First-principles data

compound; space group; case; method; remark; result; expt.
WSSe; -; two-dimensional crystal; GGA-PBEsol; doubtful; ionization energy 5.8 eV; -
Sc5B2N7; No. 160; -; r²SCAN; -; "density 3.335 g/cm³; mean distance to the nearest neighbour 1.876 Å; lattice constant a 3.268 Å; lattice constant c 55.64 Å; mean distance from the Sc site to its 4 nearest neighbours 2.063 Å"; -
HgZnSSe; No. 160; under 4 GPa; SevenNet-l3i5+D3(BJ) (machine-learned potential); -; volume 23 Å³ per atom; -
Be3InPSb2; P-6m2; -; GGA-PBEsol; -; density of states within about 0.2 eV of the Fermi level 0.243 states/eV per atom; -
Sr2AlNbO6; No. 87; -; AM05; -; electron effective mass 0.87 electron masses; -
In5AlSbPAs4; Pm; -; PET-OMat-S (machine-learned potential); -; formation energy -0.2 eV per atom; -
LiZnPS4; I-4; -; GGA-PBEsol; -; volume 21 Å³ per atom; volume = 20.96 Å³/atom (diffraction)
CoNiGeSi; Pmm2; -3% biaxial strain in the (100) plane; GGA-PBEsol; -; volume 12 Å³ per atom; -
Cd4CuGaO6; P2/m; -; GGA-PBEsol; -; volume 12 Å³ per atom; -
Ti2TaNbRu4; No. 123; (001) in-plane biaxial strain of +2.4%, no out-of-plane cell relaxation; GGA-PBEsol; doubtful; energy relative to the unstrained cell 25.49 meV/atom; -
Cu; Fm-3m; -; GGA-PBE; -; "lattice constant a 3.620 Å; density 8.895 g/cm³; mean distance to the nearest neighbour 2.560 Å"; a = 3.615 Å (fcc), density = 8.96 g/cm³ (fc cubic, 293 K)
ordered ZrS1.5Se0.5; -; two-dimensional crystal, biaxial in-plane strain ε = +0.8%; LDA+SOC; -; ionization energy 6.8 eV; -
ordered Ge0.4Si0.6; No. 12; under biaxial strain of +2% in the (001) plane; GFN1-xTB (tight binding); doubtful: the gap is so narrow that the bands may be inverted; electron effective mass 0.29 electron masses; -
Sr2TiMnO6; No. 123; -; GGA-PBEsol; not the ground state; volume 11 Å³ per atom; -
ordered Ge1.5Si1.5N4; No. 5; under biaxial strain of +3% in the (001) plane; GGA-PBE; doubtful; hole mass (harmonic mean over directions) 1.385 m_e; -
CoPdSi2; No. 4; -; PET-OMat-S (machine-learned potential); without LO-TO splitting; highest zone-center phonon 353 cm⁻¹; -
Ba2Ca2MnF10; No. 12; -; PBE+U; -; "lattice constant a 19.72 Å; lattice constant b 6.681 Å; lattice constant c 7.964 Å; β of the conventional cell 110.5 °"; -
zinc-blende Si0.5Ge0.5; -; -; GFN1-xTB (tight binding); -; volume 23 Å³ per atom; -
Mg5ZnO6; No. 157; under biaxial strain of +3% in the (10-10) plane; PET-MAD-S 1.6 (machine-learned potential); -; "energy relative to the unstrained cell 12.14 meV/atom; mean in-plane stress, positive in tension 5.665 GPa"; -
MgCoGeO4; No. 74; -; MACE-MPA-0 (machine-learned potential); -; volume 11 Å³ per atom; -
ordered MgBr1.5I0.5; No. 156; -; PBE+D3; -; hole mass (harmonic mean over directions) 0.582 m_e; -
TaIrSi2; Pmn21; -; LDA; -; theoretical band gap 0.0 eV; -
CoPtCu; No. 156; -; GGA-PBE; -; volume 13 Å³ per atom; -
NaAgO; No. 139; -; LAK; -; formation energy -1.0 eV per atom; -
Pb3NBi; No. 221; -; GGA-PBEsol; -; volume 25 Å³ per atom; -
ordered PtSe1.5Te0.5; No. 156; -; PBE+D3(BJ); -; volume 21 Å³ per atom; -
W2MoGeSi5; Cm; -; WC; -; density of states within about 0.2 eV of the Fermi level 0.097 states/eV per atom; -
CsCl-type SiRu; -; (001) in-plane biaxial strain of +1.6%, no out-of-plane cell relaxation; AM05; without LO-TO splitting; highest zone-center phonon 220 cm⁻¹; -
Ge3C; P3m1; +3% shear strain between [1-100] and [0001]; GGA-PBE; -; density of states within about 0.2 eV of the Fermi level 0.168 states/eV per atom; -
L10 NiFe; No. 123; -; r²SCAN; -; volume 11 Å³ per atom; volume = 11.49 Å³/atom (diffraction)
TiMoN2; No. 164; uniaxial strain ε = +1% along [1-100]; MACE-MPA-0 (machine-learned potential); -; "energy relative to the unstrained cell 1.350 meV/atom; uniaxial stress, positive in tension 4.315 GPa"; -
SiSSe; No. 156; -; r²SCAN0; -; theoretical band gap 2.2 eV; -